DFT results

Within DFT (PBEsol), strontium hafnium titanium oxide (Sr2HfTiO6) in Pmm2 (+2% strain along the [010] axis, no transverse cell relaxation) is found to have an average nearest-neighbour interatomic distance of 2.096 angstrom, a shortest O–neighbor distance in the first coordination shell of 1.838 angstrom and a d_max from O to its first coordination shell of 2.103 angstrom. Within PET-OMAD-S (machine-learned potential), Mg6WSeO12 in R-3 (remark: without LO-TO splitting) is found to have a maximum zone-center phonon frequency (no LO-TO splitting) of 841 1/cm. Dy17La2Cr4 in I-42m was studied in DFT (PBE), where its lattice parameter a equals 11.10 angstrom and its c equals 11.05 angstrom. the Ru-Ni compound RuNi in P4/mmm was studied in DFT (r2SCAN), where its cell volume per atom equals 12.1 Å3/atom. ZnGeN2 in P-6m2 (at p = 1 GPa) was studied in PBE+D3(BJ) (remark: doubtful), where its c equals 5.299 angstrom. Within DFT (PBEsol), anti-Ruddlesden–Popper Ba4As2O in I4/mmm (+1.6% biaxial strain in the (100) plane) is found to have a harmonic mean of the directional hole effective masses of 0.257 mₑ, a strain energy of 4.774 meV/atom and a half-trace of the in-plane stress tensor (compression negative) of 1.454 GPa. When unstrained Ta2O5 (Pmmm) is measured, the volume is 12.73 Å³/atom (diffraction). Ta2O5 in Pmm2 (+2% biaxial strain in the (001) plane) was studied in PET-OMat-S (machine-learned potential), where its cell volume per atom equals 13.2 Å3/atom. Within PET-OMat-S (machine-learned potential), BaCo2CO in Fmmm is found to have a lowest zone-centre optic mode frequency (negative when imaginary) of -32.28 1/cm. Within DFT (PBEsol), CuBSi in P6_3/mmc is found to have an E_form of 0.39 eV per atom. GeSi2 in C2/m (under biaxial strain of -4.5% in the (001) plane) was studied in HSEsol, where its calculated Eg (direct) equals 0.728 eV. Measurements on unstrained CuCl (sphalerite, F-43m) find a band gap of 3.4 eV (4.2 K, direct). β-CuCl (under biaxial strain of -1.5% in the (0001) plane) was studied in DFT (LDA), where its calculated Eg (direct) equals 1.060 eV. AsSb3Se2Te4 in R3m was studied in PET-OMat-S+D3(BJ) (machine-learned potential), where its lowest zone-centre optic mode frequency (negative when imaginary) equals 21.76 1/cm. Within TPSS, a freestanding sheet of indium gallium selenide (In5GaSe6) (+2.4% in-plane biaxial strain) is found to have a calculated energy gap of 1.20 eV. GeWS3Se in P3m1 (at p = 3 GPa) was studied in DFT (LDA), where its mean density of states in a window of roughly ±0.2 eV centred on EF equals 0.331 states/eV per atom. Within DFT (PBEsol), the Cr-Au compound CrAu7 in Fm-3m is found to have a mean density of states in a window of roughly ±0.2 eV centred on EF of 0.317 states/eV per atom, a DOS spin polarization near EF of -19.91 % and a maximum atom-resolved spin moment of 3.683 μB. In2PAs in R3m was studied in DFT (PBE), where its E_form equals -0.23 eV per atom. Within DFT (PBE), magnesium iron copper antimonide (Mg2FeCuSb2) in Pnma is found to have an E_form of -0.11 eV per atom. RbGeI3 in Pm-3m was studied in PET-OMAD-S (machine-learned potential), where its bulk modulus equals 20 GPa. Within MACE-MPA-0 (machine-learned potential), ordered InP0.75As0.25 in Amm2 is found to have a cell volume per atom of 27.4 Å3/atom. scandium indium yttrium nitride (Sc2In2YN5) in Imm2 was studied in SevenNet-0 (machine-learned potential), where its bulk modulus equals 174 GPa. Li3AuBr4 in I4/mmm was studied in PW91 (remark: doubtful: it includes the strain energy of another functional's geometry), where its E_form equals -1.21 eV per atom. In experiments on CdTe (P63mc), the band gap is 1.47 eV (film, UV-Vis absorption). Within WC, wurtzite CdTe is found to have a calculated Eg (direct) of 0.654 eV. Within DFT (PBEsol), indium aluminum phosphide (In2AlP3) in I-4m2 is found to have a c33 of 101.9 GPa, a c44 of 47.12 GPa, a Poisson's ratio (Voigt–Reuss–Hill average) of 0.289, an empirical Vickers hardness estimate of 5.420 GPa, a vL (polycrystal) of 5.433 km/s and a transverse elastic wave velocity in the polycrystal of 2.959 km/s. magnesium nickel vanadium oxide (MgNiV4O8) in Cc was studied in PBE+U, where its cell volume per atom equals 11.2 Å3/atom. LiNbO3-type ZnSnO3 in R3c was studied in MACE-MPA-0 (machine-learned potential), where its total energy with respect to the P2/c structure equals -141.3 meV/atom. Within PBE+D3(BJ), W2Mo2S7Se in Pm (uniaxial strain ε = -3% along [010]) is found to have a d_max from W to its first coordination shell of 2.515 angstrom and a mean strain normal to the load axis of 0.497 %. Within EAM (force field), CoNiAl2 in P4/mmm (+2.4% biaxial strain in the (100) plane, other dimensions held) is found to have a strain energy of 14.79 meV/atom and a half-trace of the in-plane stress tensor (compression negative) of 8.229 GPa. Within PBE+U, rubidium lithium cobalt fluoride (Rb2LiCo3F12) in C2/m is found to have an E_form of -2.58 eV per atom. Pb3Si5C4Ge4 in Pm was studied in TPSS (remark: doubtful: it includes the strain energy of another functional's geometry), where its E_form equals 0.41 eV per atom. ordered Ga0.5Al0.5Sb in Pmc2_1 was studied in HSE06@PBE, where its calculated energy gap equals 1.01 eV. SbB3N4 in Pmm2 was studied in SevenNet-0 (machine-learned potential) (remark: doubtful: it includes the strain energy of another functional's geometry), where its E_form equals -0.18 eV per atom. T′-phase La2CuO4 (at p = 2 GPa) was studied in DFT (PBEsol), where its calculated energy gap equals 0.00 eV.